Calculated properties

## HfTiNb2N4 (P2/m)
PET-MAD-S 1.6 (machine-learned potential) results
bulk modulus: 247 GPa

## TaNiSi (F-43m)
DFT-PBE results
bulk modulus: 187 GPa

## CdCrTe2 (Cm)
PET-OMat-S (machine-learned potential) results
remark: not the ground state; doubtful
bulk modulus: 38 GPa

## wurtzite InN (P6_3mc, #186)
PET-OMat-S+D3(BJ) (machine-learned potential) results
bulk modulus: 128 GPa
experiment: bulk modulus = 125.5 GPa (wurtzite, X-ray diffraction)

## monoclinic Pt2CoPdGe2Si2 (Pm, #6)
MACE-MPA-0 (machine-learned potential) results
bulk modulus: 161 GPa

## hexagonal BP (P6_3/mmc, #194)
rev-vdW-DF2 results
bulk modulus: 73 GPa
experiment: BP (F-43m): bulk modulus = 169 GPa

## tetragonal Zr2GeSiS2 (P-4m2, #115)
DFT-PBEsol results
bulk modulus: 137 GPa

## trigonal RuIr2Ni (P3m1, #156)
MACE-MPA-0 (machine-learned potential) results
bulk modulus: 312 GPa

## orthorhombic InGaNSb (Pmm2, #25)
DFT-PBE results
bulk modulus: 63 GPa

## cubic HgTe (F-43m, #216)
r²SCAN+rVV10 results
bulk modulus: 43 GPa
experiment: bulk modulus = 43 GPa (zincblende)

## orthorhombic InGa4As5 (Imm2, #44)
SevenNet-l3i5 (machine-learned potential) results
bulk modulus: 57 GPa

## cubic Ti4CN3 (Pm-3m, #221)
RPBE results
bulk modulus: 259 GPa

## orthorhombic Fe2MnPd3Ni2 (Amm2, #38)
PET-OMat-S (machine-learned potential) results
remark: not the ground state
bulk modulus: 157 GPa

## tetragonal CdTiO2Te (P4/mmm, #123)
MACE-MPA-0 (machine-learned potential) results
bulk modulus: 93 GPa

## B1 TaC
DFT-PBEsol results
bulk modulus: 347 GPa
experiment: bulk modulus = 283 GPa (rock salt, single crystal, from measured single-crystal elastic constants)

## cubic Ti4C3N (Pm-3m, #221)
PET-OMat-S (machine-learned potential) results
bulk modulus: 251 GPa

## trigonal GeSi3 (P3m1, #156)
GFN1-xTB (tight binding) results
bulk modulus: 81 GPa

## tetragonal LaSi2TaO8 (I-4m2, #119)
DFT-PBE results
bulk modulus: 178 GPa

## tetragonal Sr2HfNbO6 (P4/mmm, #123)
SevenNet-0 (machine-learned potential) results
bulk modulus: 160 GPa

## tetragonal perovskite RbTaO3
DFT-PBE results
bulk modulus: 87 GPa

## orthorhombic Zn3O2Se (Imm2, #44)
MACE-MPA-0 (machine-learned potential) results
bulk modulus: 94 GPa

## tetragonal La2CoAlO6 (P4/mmm, #123)
PET-OMat-S (machine-learned potential) results
bulk modulus: 177 GPa

## rock-salt ZrN
SevenNet-l3i5 (machine-learned potential) results
bulk modulus: 240 GPa
experiment: bulk modulus = 248 GPa

## CdCuS2 (P3m1)
PET-MAD-S 1.6 (machine-learned potential) results
bulk modulus: 67 GPa